DFT results

Formula & Space group & Case & Method & Remark & Mean atomic volume [A^3/atom] & experiment \\
\hline
URhAl & P-62m & +2.25% uniaxial strain parallel to [0001] & DFT-PBEsol & - & 18.0 & unstrained URhAl (P-62m): volume = 18.79 Å³/atom (diffraction) \\
Li$_2$BaNb$_2$O$_7$ & I4/mmm & - & MACE-MPA-0 (machine-learned potential) & - & 12.7 & - \\
GaLuO$_3$ & R3m & - & rev-vdW-DF2 & - & 13.0 & - \\
Cu$_3$SbS$_4$ & Amm2 & chemically ordered, Ima2 & DFT-PBEsol & doubtful: a label or description may not fit the structure that was computed & 18.3 & Cu3SbS4 (I-42m): volume = 19.49 Å³/atom (diffraction) \\
YPtSiGe & Cmcm & - & DFT-r2SCAN & - & 18.8 & - \\
Cu$_3$Se$_2$ & R32 & - & DFT-r2SCAN & - & 16.8 & Cu3Se2 (P-421m): volume = 17.54 Å³/atom (diffraction) \\
B6Bi & R-3m & - & PBEsol+D3(BJ) & - & 10.4 & - \\
1T-PdSe$_2$ & P-3m1 & - & DFT-r2SCAN & - & 20.5 & PdSe2 (Pbca): volume = 21.20 Å³/atom (diffraction) \\
Na2SiSe3 & Cmc21 & - & SevenNet-0 (machine-learned potential) & - & 28.8 & - \\
BaSrSc$_4$O$_8$ & F-43m & - & rigid-ion Morse (force field) & - & 14.8 & - \\
NbCo$_2$Ag & Fm-3m & - & DFT-PBEsol & - & 13.2 & - \\
Mg$_2$Hg$_2$Zn$_3$CuS$_8$ & Pm & - & DFT-r2SCAN & - & 21.5 & - \\
LuAgO$_2$ & P6$_3$/mmc & - & DFT-HSE06 & - & 15.9 & - \\
Cd$_4$Zn$_2$S$_3$Te$_3$ & P3m1 & - & DFT-PBEsol & - & 27.3 & - \\
BaNiPdP4 & I-4m2 & -1% uniaxial strain along [100] & DFT-HSE06 & - & 18.5 & - \\
LaBiS & P4/nmm & - & DFT-PBEsol & - & 27.0 & - \\
Se & C2/m & pressure: 8 GPa & DFT (LDA) & doubtful: the k-mesh, or the interpolation on it, may be too coarse & 20.0 & Se (P21/c) at ambient pressure: volume = 30.13 Å³/atom (diffraction) \\
Sc$_3$TiPd$_4$ & I4/mmm & biaxial ε$_∥$ = +1%, (001) plane & DFT-PBEsol & - & 17.0 & - \\
Fe$_2$PtCoNi$_4$ & P4/mmm & - & DFT (LDA) & - & 10.9 & - \\
SrCa$_3$Mg$_4$ & P4/mmm & - & PET-OMat-S (machine-learned potential) & - & 32.5 & - \\
Ba$_4$SnH$_{10}$ & I4/m & - & PET-MAD-S 1.6 (machine-learned potential) & - & 18.8 & - \\
CsRb$_2$AsO$_4$ & I-42m & - & DFT-PBEsol & - & 21.7 & - \\
HfSn2S2Se4 & Cm & +2.4% uniaxial strain along [010] & r2SCAN+D3(BJ) & - & 25.4 & - \\
HgO & P3221 & +0.75% biaxial strain in the (10-10) plane & r2SCAN+D3(BJ) & - & 16.3 & unstrained HgO (Imm2): volume = 16.13 Å³/atom (diffraction) \\